Computed values

formula, symmetry, theory, "hardness (Vickers, empirical estimate) [GPa]", isotropic aggregate VP [km s⁻¹], "speed of sound (shear waves, polycrystal) [km s⁻¹]", elastic Debye temperature θD [K], lab value
InSb, -, LDA, 3.408, 3.627, 1.969, 202.4, "Vickers hardness 2.2 GPa (sphalerite, 50 g load), longitudinal speed of sound 3.7 km/s, transverse speed of sound 1.91 km/s (293 K), Debye temperature 202 K"
Si, -, GFN1-xTB (tight binding), 7.093, 8.314, 4.706, 556.2, "Knoop hardness 1150 kgf/mm² (cubic, 298 K), longitudinal speed of sound 8.97 km/s, transverse speed of sound 5.34 km/s, Debye temperature 645 K (compiled low-temperature limit)"
Ge, -, PBEsol, 7.205, 4.976, 3.006, 348.7, "Knoop hardness 800 kgf/mm² (diamond, 298 K), longitudinal speed of sound 5.5 km/s (single crystal), transverse speed of sound 3.1 km/s (293 K), Debye temperature 374 K (diamond, 300 K)"
zinc-blende GaSb, F-43m, PBEsol, 4.686, 4.100, 2.362, 255.4, "Knoop hardness 448 kgf/mm², or 4.39 GPa (zincblende, 300 K), longitudinal speed of sound 4.3 km/s, transverse speed of sound 2.52 km/s, Debye temperature 269 K (cubic, 300 K)"